Computed values

MACE-MPA-0+D3(BJ) (machine-learned potential) gives CsPbCl3 [Pnma] a volume of 33.2 Å³/atom. Experimentally, CsPbCl3 (Pm-3m) has a volume of 35.22 Å³/atom (diffraction).
PBE predicts that ReO3-type WO₃ has a lattice constant a of 3.834 Å, a density of 6.830 g/cm³, a mean distance to the nearest neighbour of 1.917 Å, a shortest distance from W to its first shell of neighbours of 1.917 Å and a longest distance from W to its first shell of neighbours of 1.917 Å. Experimentally, it has a = 3.772 Å (powder). Experimentally, WO3 (P21/c) has a density of 7.3 g/cm³.
PBE gives TiMo₂CrB₄ [Amm2] a formation energy of -0.64 eV/atom.
PBEsol predicts that MnTe [Fm-3m] has an elastic Debye temperature of 256.3 K. Experiment gives MnTe (P63/mmc) a Debye temperature of 166 K (calorimetric, from heat capacity at 80 to 100 K).
PBE0@PBE gives InGa3N4 [P63mc] (+1.12% shear strain between [1-100] and [0001]) a computed band gap of 2.93 eV. In the lab, InGa3N4 (alloy, P63mc) shows a band gap of 2.55 eV (film, 105 nm, 295 K, optical transmission).
PBEsol gives a 2D sheet of ordered W₀.₅Mo₀.₅Se₁.₅Te₀.₅ (+0.75% uniaxial strain along the shortest lattice vector) a transverse strain in the plane of -0.142 %.
PBEsol gives Mg₂AsCl [R3m] (biaxially strained by -1.5% in the (0001) plane) a strain normal to the (0001) plane of 2.131 %.
r2SCAN predicts that ordered ZnGe₀.₂₅Si₀.₇₅N₂ [P-4] has a volume of 10.5 Å³/atom.
PBE gives CdHgZnTe₃ [P3m1] (remark: without LO-TO splitting) a highest zone-center phonon frequency of 169 cm-1.
r2SCAN predicts that ordered SrHf₀.₅Ti₀.₅O₃ [Pmm2] has a mean electron effective mass of 1.34 m_e.
GLLB-SC predicts that a 2D sheet of Bi₂Te₃ (ε = +3% along the shortest lattice translation, zero transverse strain) has a mean electron effective mass of 0.11 m_e.
r2SCAN gives SnSi₂CGe₂ [P3m1] (at 5 GPa) a lattice constant a of 3.720 Å, a lattice constant c of 18.60 Å, a density of 4.949 g/cm³, a mean distance to the nearest neighbour of 2.184 Å, a shortest distance from C to its first shell of neighbours of 1.882 Å and a longest distance from C to its first shell of neighbours of 1.885 Å.
PBEsol gives ordered MgS₀.₂₅Se₀.₅Te₀.₂₅ [P3m1] a formation energy of -1.14 eV/atom.
r2SCAN predicts that ThTc₂Si₂ [I4/mmm] has a lattice constant a of 4.285 Å, a lattice constant c of 9.688 Å, a density of 9.036 g/cm³ and a mean distance to the nearest neighbour of 2.582 Å.
PBEsol gives In₃P₂Sb [I-4m2] (remark: doubtful) a shear modulus (Hill average) of 23.70 GPa, a Young's modulus (Hill average) of 62.47 GPa, an elastic constant C11 of 88.82 GPa, an elastic constant C12 of 38.30 GPa, an elastic constant C13 of 45.37 GPa and an elastic constant C33 of 79.88 GPa.
optB86b-vdW gives AlN [F-43m] a volume of 10.6 Å³/atom. When AlN (P63mc) is measured, the volume is 10.43 Å³/atom (diffraction).
PET-OMAD-S+D3(BJ) (machine-learned potential) predicts that brookite TiO₂ (uniaxially strained by -1.5% along [010]) has an energy relative to the unstrained cell of 1.139 meV/atom and a uniaxial stress, positive in tension of -2.230 GPa.
LDA gives In₂AlAsSb₂ [F222] (biaxially strained by +1.5% in the (001) plane) a density of states within about 0.2 eV of the Fermi level of 0.404 states/eV per atom.
PBEsol gives CdNi₂Si [P6₃/mmc] a volume of 13.6 Å³/atom.
r2SCAN gives PbGeSiO₆ [P2] a mean electron effective mass of 0.67 m_e.
LDA (VWN) gives ZnSnS₂ [P4mm] a mean Fermi velocity of 4.332 10⁵ m/s.
r2SCAN gives tetragonal PbTiO3 [P4mm] (+1.6% uniaxial strain along [110], other dimensions held) (remark: without LO-TO splitting) a highest zone-center phonon frequency of 715 cm-1. Experiment gives unstrained PbTiO3 (tetragonal, P4mm) a highest zone-centre phonon of 794 cm⁻¹ (single crystal, A1(LO3) mode, Raman).
MACE-MPA-0+D3(BJ) (machine-learned potential) predicts that Ba₂SrTi₃O₉ [P3m1] (uniaxially strained by +1% along [1-100]) has an energy relative to the unstrained cell of 0.719 meV/atom and a uniaxial stress, positive in tension of 1.760 GPa.
PBE predicts that ordered Ga₀.₇₅Al₀.₂₅As [Amm2] (at 4 GPa) has a longest distance from Al to its first shell of neighbours of 2.439 Å and a change in volume of -5.349 %.